Simulation summary

ZnCdSSe (space group P3m1, #156), biaxial ε∥ = -1.5%, (0001) plane; LDA (remark: without LO-TO splitting); highest phonon wavenumber at q = 0 (without LO–TO splitting): 295 cm^-1
Ni₂PdPtSi₄ (space group Pm, #6), biaxial ε∥ = +1.2%, (001) plane; PBE; V/N: 13.9 Å^3/atom
Mg₅Se₂Te₃ (space group I4̄m2, #119); PET-OMAD-S+D3(BJ) (machine-learned potential); softest optical mode frequency at q = 0 (negative if unstable): 32.96 cm^-1
Ga₂Ni₂Bi₂O₉ (space group Pbam, #55); PBE+U; net spin moment: 0.13 μB per atom
rutile-type ZrO2 (space group P42/mnm); PBE; Hill shear modulus: 92.71 GPa; Hill-averaged Young's modulus: 240.3 GPa; elastic constant C11: 240.7 GPa; elastic constant C12: 166.8 GPa; elastic constant C13: 137.9 GPa [measured: ZrO2 (baddeleyite, P21/c): shear modulus 97 GPa; ZrO2 (phase not stated): Young's modulus 207 GPa (ceramic, typical value)]
GeS₂ (space group P4₂/nmc, #137); B3LYP; calculated electronic band gap: 2.51 eV [measured: GeS2 (phase not stated): band gap 3.4 eV]
InZr₂C MAX phase (space group P6₃/mmc, #194), under uniaxial strain of -2% in the [0001] direction; PBEsol; near-Fermi-level density of states (DOS, window half-width ≈ 0.2 eV): 0.296 states/eV per atom; E_strain: 4.900 meV per atom; tension-positive uniaxial stress: -4.320 GPa
AlIn₅N₆ (space group P3m1, #156); LDA; V/N: 14.5 Å^3/atom
Ta₃Ti₂HfN₆ (space group Pmm2, #25), under uniaxial strain of -1.5% in the [001] direction; PW91; near-Fermi-level density of states (DOS, window half-width ≈ 0.4 eV): 0.416 states/eV per atom
VSe₂, two-dimensional crystal, in-plane strain: +2%, biaxial; SevenNet-0 (machine-learned potential) (remark: without LO-TO splitting); highest phonon wavenumber at q = 0 (without LO–TO splitting): 273 cm^-1
PtSe₂, two-dimensional crystal, uniaxial strain εyy = +2%, y in-plane and ⊥ shortest lattice vector; PBEsol; calculated electronic band gap: 1.30 eV
Ni3Sn (space group Fm-3m); PBEsol; V/N: 12.5 Å^3/atom [measured: volume 13.37 Å³/atom (diffraction)]
HfSn₂TiO₈ (space group P1̄, #2); PBEsol; hole effective mass mh* harmonically averaged over directions: 1.754 m0; Hill shear modulus: 96.09 GPa; Hill-averaged Young's modulus: 249.8 GPa; Poisson's ratio (Voigt–Reuss–Hill average): 0.300; longitudinal acoustic velocity (polycrystalline average): 6.960 km/s
ZnMgO₂ (space group Pmc2₁, #26), cell parameters taken from CdZnO₂; WC; Debye temperature from elastic constants: 466.5 K
Ge₃Si₃N₈ (space group P6̄, #174), biaxial ε∥ = -1.5%, (0001) plane; PBE; average electron effective mass: 0.39 m0
Li2TaNbO6 (space group C2/c); PBEsol (remark: doubtful); hole effective mass mh* harmonically averaged over directions: 1.484 m0
ZrSe2 (space group P-3m1), -4.5% uniaxial strain along [11-20]; LDA (remark: without LO-TO splitting); highest phonon wavenumber at q = 0 (without LO–TO splitting): 260 cm^-1
InB3P4 (space group P-43m); HSEsol; calculated direct band gap: 0.502 eV
GaAgRe₂ (space group P4/mmm, #123); PET-OMat-S (machine-learned potential); formation energy: 0.65 eV/atom
wurtzite BP (space group P63mc); LDA; hole effective mass mh* harmonically averaged over directions: 0.371 m0; Hill shear modulus: 169.0 GPa; Hill-averaged Young's modulus: 384.6 GPa; elastic constant C11: 427.9 GPa; elastic constant C12: 66.96 GPa [measured: BP (F-43m): shear modulus 136 GPa, Young's modulus 324 GPa]
LaHg2 (space group P6/mmm); PET-OMat-S (machine-learned potential); softest optical mode frequency at q = 0 (negative if unstable): 33.77 cm^-1
face-centered cubic Nb; GFN1-xTB (tight binding); E − E_bcc: 160.6 meV per atom
α-PbO2-type SnO2 (space group Pbcn); r2SCAN; V/N: 11.9 Å^3/atom [measured: SnO2 (P42/mnm): volume 11.97 Å³/atom (diffraction)]
WSiC2 (space group P3m1); PBE; length of lattice vector a: 3.115 Å; c-axis lattice parameter: 11.15 Å; crystal density: 8.362 g cm⁻³; average nearest-neighbour interatomic distance: 1.947 Å; shortest W–neighbor distance in the first coordination shell: 2.018 Å; largest W–ligand distance in the first coordination shell: 2.120 Å
wurtzite CuCl, biaxial ε∥ = -0.5%, (0001) plane; PW91; V/N: 20.3 Å^3/atom [measured: unstrained CuCl (P63mc): volume 21.25 Å³/atom (diffraction)]
SnSeO₄ (space group C2/c, #15); TPSS (remark: doubtful: it includes the strain energy of another functional's geometry); formation energy: -0.75 eV/atom
antifluorite PbMg₂, cell parameters taken from Mg₂Sn; r2SCAN; softest optical mode frequency at q = 0 (negative if unstable): 186.3 cm^-1
PbSi₅Ge₆ (space group P3m1, #156), under uniaxial strain of -1.5% in the [0001] direction; PBE; V/N: 23.2 Å^3/atom
TiBiO₃ (space group R3m, #160); TPSS (remark: doubtful: it includes the strain energy of another functional's geometry); formation energy: -2.06 eV/atom
w-BN (space group P6₃mc, #186), biaxial ε∥ = -1.2%, (0001) plane; non-SCC DFTB (tight binding) (remark: without LO-TO splitting); highest phonon wavenumber at q = 0 (without LO–TO splitting): 982 cm^-1 [measured: unstrained BN (hexagonal, AA' stacking, P63/mmc): highest zone-centre phonon 1366 cm⁻¹ (Raman spectroscopy)]
NbRuN₂ (space group P3m1, #156); LDA; V/N: 12.1 Å^3/atom
Zn₂AuPd₄Zr (space group R3̄m, #166); r2SCAN; V/N: 15.8 Å^3/atom